Calculated properties

A film, in (100) orientation, of Ba₃Al₂Sn₂ (about 11 Å thick, with Ga for the outermost Al) was studied in HSE, where its work function φ equals 3.19 eV.
Within HSE06+D3(BJ), the Pb(Cu) defect in CuAu-ordered copper aluminium diselenide (1 in 8) is found to have a calculated widest DOS gap near the Fermi level EF of 1.512 eV and a calculated highest occupied to lowest unoccupied eigenvalue gap of 0.000 eV. In experiments on undoped CuAlSe2 (chalcopyrite, I-42d), the band gap is 2.71 eV.
HfTi₃N (space group #38) was studied in r²SCAN, where its atomic volume equals 15.6 Å3/atom.
A freestanding sheet of ditungsten trinitride (W₂N₃) (space group #194) (3 layers) was studied in r2SCAN+D3(BJ), where its calculated energy band gap equals 0.00 eV.
The Mg(Ca) defect in SrCaInN (space group #63) (1 in 8) was studied in HSE, where its substitution energy equals 0.37 eV.
Within GGA-PBEsol, the (101̄0) surface of CoPtF₆ (space group #148) (7.2 Å film) is found to have a highest spin magnetic moment among all atomic sites of 2.787 μ_B.
The Mo(Fe) defect in LiLa₂FeO₆ (space group #148) (1 in 4) was studied in HSE (remark: not the ground state; doubtful: it includes the strain energy of another functional's geometry), where its substitution energy equals -4.32 eV.
Within SevenNet-l3i5 (machine-learned potential), the v(In)⁰ defect (site 1 of 2) in CaIn₂PbBr₆ (space group #146) (30-atom cell, from the pure elements) is found to have an E_form of 0.44 eV.
Within HSE, Au₂CuSn (space group #160) is found to have a bulk modulus K of 90 GPa.
Zr2WSi2 (space group P4/mbm) was studied in r²SCAN, where its a-axis length equals 6.698 angstrom and its c-axis lattice parameter equals 3.795 angstrom.
BeZnSeTe (space group Pmm2) was studied in r²SCAN, where its calculated widest DOS gap near the Fermi level EF equals 1.931 eV and its calculated highest occupied to lowest unoccupied eigenvalue gap equals 1.931 eV.
Within MS1, AgIn₂PSe₂ (space group #119) (remark: doubtful: the gap is so narrow that the bands may be inverted) is found to have an effective mass of electrons of 0.04 m₀.
Within HSE, Rb₂Cs₂Au₈AsP₃ (space group #21) (remark: doubtful) is found to have a real part of the complex refractive index at 589 nm of 4.081.
Within vdW-DF-cx, the (100) surface of Ru₃CoAl₄ (space group #139) (8.3 Å film) (remark: doubtful: it includes the strain energy of another functional's geometry) is found to have a surface energy of 2.77 J m⁻².
Within HISS, W5Si3 (space group C2/c) is found to have a N(E) within ~0.4 eV of EF of 0.446 states/eV per atom.
Within PBEsol+DMFT, the (100) surface of KMnSb (space group #129) (4.5 Å film) (remark: not the ground state) is found to have a long-time d-shell moment in the paramagnet (maximum over sites) of 3.881 μ_B and a maximum short-time (τ = 0) d-shell moment of 3.969 μ_B.
Within HSEsol, the (100) surface of SrGaN (space group #129) (7.5 Å film) is found to have a calculated energy band gap of 0.00 eV.
The v(Pt)⁰ defect (site 1 of 3) in Pt₅Ag (space group #123) (24-atom cell) was studied in r2SCAN+SOC, where its N(E) within ~0.4 eV of EF equals 0.983 states/eV per atom.
Within HSE, the (100) surface of AgZnPS₄ (space group #82) (14.2 Å film) is found to have a calculated minimum direct energy gap of 3.618 eV. Experimentally, bulk AgZnPS4 (Pna21) has a band gap of 2.76 eV (powder, optical gap).
Within r2SCANh, a neutral Cl interstitial in RbMgBiCl6 (space group P312) (27-atom cell) is found to have a calculated widest DOS gap near the Fermi level EF of 3.984 eV, a total spin moment per cell of 1 μ_B and a highest spin magnetic moment among all atomic sites of 0.487 μ_B.
The Hf(Y) defect in ThSi2-type yttrium disilicide (1 in 10) was studied in r²SCAN, where its N(E) within ~0.4 eV of EF equals 0.399 states/eV per atom.
Within LDA, the (100) surface of barium zincate (BaZnO₂) (space group #33) (12.6 Å film) is found to have an IP of 3.22 eV.
The Cl(Se) defect (site 1 of 5) in Cd₈Se₅Te₃ (space group #6) (1 in 10) was studied in r²SCAN, where its a-axis length equals 7.319 angstrom, its b lattice parameter equals 4.481 angstrom, its c-axis lattice parameter equals 15.40 angstrom, its mean dopant-site bond length (CN = 4) equals 2.825 angstrom and its volumetric strain based on volume per atom equals 1.386 %.
Within BEEF-vdW, the (100) surface of Ni₆SnTeSe (space group #107) (7.4 Å film) is found to have a work function φ of 4.72 eV.
Within GGA-PBEsol, the (001) surface of Ca₅Se₄Te (space group #87) (9.0 Å film) is found to have an IP of 4.71 eV.
Within HSE, the Sc(Y)⁰ defect (site 2 of 3) in Y₅Sc₃As₈ (space group #166) (32-atom cell) is found to have a calculated highest occupied to lowest unoccupied eigenvalue gap of 0.000 eV.
Pb₈Sn₄S₉BrSe₂ (space group #8) (close pair) was studied in LDA (remark: doubtful: a label or description may not fit the structure that was computed), where its energy of the pair relative to the two isolated defects equals 0.203 eV.
The v(Se)⁰ defect (site 3 of 4) in In₂GaSe₂S (space group #156) (36-atom cell, from the pure elements) was studied in rVV10, where its E_form equals 2.73 eV.
The v(Al)⁰ defect (site 3 of 4) in Ga₂Al₄N₅P (space group #156) (36-atom cell) was studied in vdW-DF2, where its N(E) within ~0.4 eV of EF equals 0.168 states/eV per atom.
Within r²SCAN, gadolinium scandate (GdScO₃) (space group #62) is found to have a highest spin magnetic moment among all atomic sites of 6.754 μ_B.
Within r²SCAN, the Ti(Zr) defect in Rb₂Ag₂ZrS₂Se₂ (space group #5) (1 in 4) is found to have a substitution energy of 0.44 eV.
Within r²SCAN, the v(O)⁰ defect (site 1 of 2) in Ba₂AgB₂O₆ (space group #12) (66-atom cell) is found to have a N(E) within ~0.4 eV of EF of 0.116 states/eV per atom.